First-principles data

According to r2SCAN, CrSn₂O₆ in P4₂/mnm has a cell volume per atom of 11.2 Å³/atom. At the r2SCAN+SOC level, Nb₂TaSiGe₅ in C2 (+2.4% biaxial strain in the (001) plane, other dimensions held) shows a DOS within ~0.2 eV of EF of 0.362 states/eV per atom. At the HSE06+D3 level, C₂H₆Zn in P2₁/c (at 3 GPa) shows a cell volume per atom of 8.0 Å³/atom. In experiments on C2H6Zn (P21/c) at ambient pressure, the volume is 10.61 Å³/atom (150 K, diffraction). According to PBEsol+DMFT, ZrMoSi in Pnma has a maximum long-time d-shell magnetic moment in the paramagnetic phase of 0.093 μ_B, a highest instantaneous on-site magnetic moment of the d electrons of 1.734 μ_B and an effective mass enhancement of 1.061. According to PET-MAD-S 1.6 (machine-learned potential), K6Na6BiSb3 in Cm has a ΔHf of -0.57 eV per atom. According to PBEsol, B1 RbF has a density of 3.943 g/cm³, a mean distance to the closest neighbouring atom of 2.802 Å, an a-axis lattice constant of 5.604 Å and a Rb-site bond length averaged over the 6 nearest neighbours of 2.802 Å. As measured, it has a density of 3.843 g/cm³ (rock salt, 300 K, X-ray density) and a = 5.63 Å (NaCl structure, x-ray diffraction). At the PBEsol level, NaZnPbSb in F-43m shows a cell volume per atom of 26.1 Å³/atom. At the HSE06 level, AgCuHgGeSe4 in C2 shows a computed band-gap energy of 0.42 eV.